| Formula | Space group | Case | Functional | Remark | Result | lab value |
|---|---|---|---|---|---|---|
| orthorhombic TaTiSi₂ | Pmc2₁, no. 26 | at the lattice parameters of ZrTiSi₂ | r2SCAN | doubtful | DOS at the Fermi level 0.464 states/eV per atom | - |
| cubic ordered Ge₀.₁₂₅Sn₀.₈₇₅ | P4̄3m, no. 215 | +1.6% uniaxial strain parallel to [110] | WC | - | electronic density of states near the Fermi level (within about 0.2 eV) 0.093 states/eV per atom | - |
| cubic CuTe (cupric telluride) | Fm3̄m, no. 225 | - | PBEsol | - | computed electronic band gap 0.0 eV | - |
| CoNiSi2 | Pmn21 | - | PBEsol | - | D_calc 6.222 g/cm³; nearest-neighbor distance averaged over all atoms 2.256 Å; lattice parameter a 3.135 Å; b lattice parameter 5.170 Å; c-axis length 5.725 Å; Si-site bond length averaged over the 8 nearest neighbours 2.386 Å | - |
| monoclinic PbSi₅C₃Ge₃ | Cm, no. 8 | - | r2SCAN | - | electronic density of states near the Fermi level (within about 0.4 eV) 0.151 states/eV per atom | - |
| orthorhombic Mg₂PtO₄ | Imma, no. 74 | -2.25% uniaxial strain parallel to [001] | PET-MAD-S 1.6 (machine-learned potential) | - | atomic volume 11 Å³ per atom | - |
| trigonal Cd₆S₃Se₂Te | P3m1, no. 156 | - | MACE-MPA-0 (machine-learned potential) | - | B0 43 GPa | - |
| monoclinic YInGaN₃ | C2/m, no. 12 | under 3 GPa | LAK | - | computed electronic band gap 1.5 eV | - |
| orthorhombic WHfIr₂O₈ | Pmmm, no. 47 | - | TPSS | - | electronic density of states near the Fermi level (within about 0.4 eV) 0.405 states/eV per atom | - |
| orthorhombic P₂TeO₈ | Pnnm, no. 58 | +1.5% isotropic strain within the (001) plane | PBE | - | atomic volume 13 Å³ per atom | - |
| orthorhombic CoNiGeSi | Pmn2₁, no. 31 | -2.25% uniaxial strain parallel to [100] | PBE | - | lattice parameter a 3.179 Å; b lattice parameter 5.378 Å; c-axis length 5.914 Å; D_calc 7.172 g/cm³; nearest-neighbor distance averaged over all atoms 2.307 Å; min. Si–1NN distance 2.261 Å | - |
| TiSiC2 | P3m1 | - | PET-OMAD-S (machine-learned potential) | - | B0 181 GPa | - |
| orthorhombic CrO₃ (chromic anhydride) | Ama2, no. 40 | - | PBE+D3(BJ) | - | formation energy -1.6 eV per atom | formation enthalpy = -578 kJ/mol, or -1.5 eV/atom (298 K) |
| GaTe (gallium monotelluride) | - | isolated sheet | rSCAN | - | electron affinity χ 3.8 eV | - |
| zinc-blende gallium monophosphide | - | - | PBEsol | - | isotropic Poisson ratio (VRH) 0.241; empirically estimated Vickers hardness 8.016 GPa; longitudinal wave speed cL in a polycrystal 6.119 km s⁻¹; aggregate shear-wave velocity VS 3.573 km s⁻¹; elastic-constant Debye temperature TD 433.9 K | Poisson's ratio = 0.305 (298 K), Knoop hardness = 950 kgf/mm² (zinc-blende), longitudinal speed of sound = 6.33 km/s, transverse speed of sound = 3.75 km/s, Debye temperature = 460 K (zincblende, 300 K) |
| MoTeC2Se2 | P2/m | - | SevenNet-0 (machine-learned potential) | doubtful: it relaxed to a cell whose proportions differ from the given one's by over 8% | atomic volume 21 Å³ per atom | - |
| CsCl-type GdCd | Pm3̄m, no. 221 | at the lattice parameters of TmCd | LDA | - | electronic density of states near the Fermi level (within about 0.2 eV) 1.376 states/eV per atom; avg. Fermi velocity vF 2.468 10⁵ m/s; spin polarization ratio near the Fermi energy 4.00 %; largest local magnetic moment (spin contribution) 7.062 μ_B | - |
| monoclinic Cr₁₂B₃As₂P₄ | Pm, no. 6 | - | PBE | - | lattice parameter a 9.130 Å; b lattice parameter 3.388 Å; c-axis length 9.135 Å; lattice angle β of the conventional cell 119.9 ° | - |
| α-LiH₂N | I4̄, no. 82 | under 4 GPa | PBEsol | - | computed electronic band gap 3.7 eV | - |
| InGaSSe | R3m | +1.6% biaxial strain in the (0001) plane, other dimensions held | PBEsol+D3(BJ) | - | computed electronic band gap 0.4 eV | - |
| Al4As3Sb | Cm | +1% biaxial strain in the (010) plane | GFN1-xTB (tight binding) | - | strain energy Es 1.703 meV per atom; direction-averaged in-plane stress σip (positive for tension) 1.184 GPa | - |
| CaAl2Si2-type BaCd₂As₂ | - | - | HSE06 | - | computed electronic band gap 0.8 eV | band gap = 0.73 eV (powder, photoluminescence) |
| hexagonal ZrWB₄ | P6̄m2, no. 187 | sheared by +1.8% between the [11̄00] and [0001] axes | PBE | - | electronic density of states near the Fermi level (within about 0.4 eV) 0.192 states/eV per atom; strain energy Es 1.988 meV per atom; shear stress τ 3.465 GPa | - |
| WS₂ (tungsten(IV) sulfide) | - | isolated sheet, uniaxial strain of +1% in the sheet plane, transverse to the shortest primitive vector | PBEsol | - | electron affinity χ 3.8 eV | - |